Calculated properties

DFT (PBEsol) run on YSc2In3Te6 in C2/m (remark: without LO-TO splitting) finished: top optical phonon = 224 cm⁻¹
MACE-MPA-0 (machine-learned potential) run on Hf3TiPd2 in P4mm (remark: without LO-TO splitting) finished: top optical phonon = 233 cm⁻¹
DFT (PBEsol) run on SrSiSn3 in Fmm2 (remark: without LO-TO splitting) finished: top optical phonon = 271 cm⁻¹
DFT (PBEsol) run on In6P4SbAs in Cm, -1.5% biaxial strain in the (010) plane (remark: without LO-TO splitting) finished: top optical phonon = 327 cm⁻¹
r2SCAN+rVV10 run on GeSb2S4 in R-3m, -3% biaxial strain in the (0001) plane (remark: without LO-TO splitting) finished: top optical phonon = 315 cm⁻¹
r2SCAN meta-GGA run on ZnTe in F-43m, at 4 GPa (remark: without LO-TO splitting) finished: top optical phonon = 198 cm⁻¹ [measured: ZnTe (F-43m) at ambient pressure: highest zone-centre phonon = 176.8 cm⁻¹ (inelastic neutron scattering at room temperature)]
HISS run on Tl2H2I3Br in Fmm2 (remark: without LO-TO splitting) finished: top optical phonon = 1816 cm⁻¹
DFT (PBEsol) run on NbCo4Al in F-43m, +1.5% uniaxial strain along [001] (remark: without LO-TO splitting) finished: top optical phonon = 405 cm⁻¹
PET-MAD-S 1.6 (machine-learned potential) run on Mg2PdPtH8 in C2/m (remark: without LO-TO splitting) finished: top optical phonon = 2216 cm⁻¹
PET-OMat-S (machine-learned potential) run on Rh3AuAl4 in P4/mmm (remark: without LO-TO splitting) finished: top optical phonon = 374 cm⁻¹
SOGGA run on NiIn4 in Pm-3m (remark: without LO-TO splitting) finished: top optical phonon = 293 cm⁻¹
rigid-ion Morse (force field) run on ordered Sn0.5Ge0.5O2 in Pmmm, +3% uniaxial strain along [100] (remark: without LO-TO splitting) finished: top optical phonon = 938 cm⁻¹
DFT (PBEsol) run on CsKSb2SSe3 in P1 (remark: without LO-TO splitting) finished: top optical phonon = 317 cm⁻¹
SG4 run on LiLuNiSn in F-43m (remark: without LO-TO splitting) finished: top optical phonon = 389 cm⁻¹
DFT (PBEsol) run on InAlAsSb in Pmm2 (remark: without LO-TO splitting) finished: top optical phonon = 331 cm⁻¹
MACE-MPA-0+D3(BJ) (machine-learned potential) run on Ga4AlP3As2 in R3m (remark: without LO-TO splitting) finished: top optical phonon = 422 cm⁻¹